Simulation summary

Within PBEsol, Al1 Co1 Ru1 Ta1 (space group P4mm) (remark: without LO-TO splitting) is found to have a top optical phonon of 374 cm-1. Mn2 S6 Sn1 (space group P3̄m1) (lattice fixed to that of TiMn₂S₆) was studied in rVV10 (remark: without LO-TO splitting), where its top optical phonon equals 383 cm-1. Within rVV10, Bi1 In3 Se6 (space group Pm) (remark: without LO-TO splitting) is found to have a top optical phonon of 195 cm-1. Within r2SCAN, Ag1 Ir1 Ti4 (space group P4/mmm) (P = 2 GPa) (remark: without LO-TO splitting) is found to have a top optical phonon of 352 cm-1. In the lab, unstrained BAs (zinc blende, F-43m) shows a highest zone-centre phonon of 698 cm⁻¹ (single crystal, 294 K, Raman spectroscopy). Within r2SCAN, cubic BAs (space group F-43m) (-1% uniaxial strain along [001]) (remark: without LO-TO splitting) is found to have a top optical phonon of 704 cm-1. Cd1 Te4 Zn3 (space group P4̄m2) (ε_biax = -1.6% in the (001) plane) was studied in PBEsol (remark: without LO-TO splitting), where its top optical phonon equals 198 cm-1. Within r2SCAN, Ba1 N2 Pb2 (space group P3̄m1) (lattice fixed to that of BaCd₂N₂) (remark: without LO-TO splitting) is found to have a top optical phonon of 450 cm-1. Within r2SCAN+rVV10, Cd1 Pb1 Te2 (space group P3m1) (remark: without LO-TO splitting) is found to have a top optical phonon of 168 cm-1. Cd2 Sc1 (space group P6/mmm) was studied in r2SCAN (remark: without LO-TO splitting), where its top optical phonon equals 166 cm-1. Within PET-OMAD-S (machine-learned potential), Al1 Ta8 (space group I4/mmm) (remark: without LO-TO splitting) is found to have a top optical phonon of 311 cm-1. Within HSE06, Ni2 Si2 Y1 (space group I4/mmm) (remark: without LO-TO splitting) is found to have a top optical phonon of 383 cm-1. Within PET-MAD-S 1.6 (machine-learned potential), Sn1 Ti2 Zn1 (space group P4/mmm) (remark: without LO-TO splitting) is found to have a top optical phonon of 280 cm-1. Within PBEsol, Ge1 Ni2 S4 (space group I4̄2m) (remark: without LO-TO splitting) is found to have a top optical phonon of 385 cm-1. Cs1 H1 O1 (space group Cmc2₁) (lattice fixed to that of RbHO) was studied in r2SCAN (remark: without LO-TO splitting), where its top optical phonon equals 3464 cm-1. Within EAM (force field), Ni5PdCu2 (space group I4/mmm) (remark: without LO-TO splitting) is found to have a top optical phonon of 304 cm-1. Within PET-OMat-S (machine-learned potential), Cs2Al2As2S (space group C2/m) (at 4 GPa) (remark: without LO-TO splitting) is found to have a top optical phonon of 442 cm-1.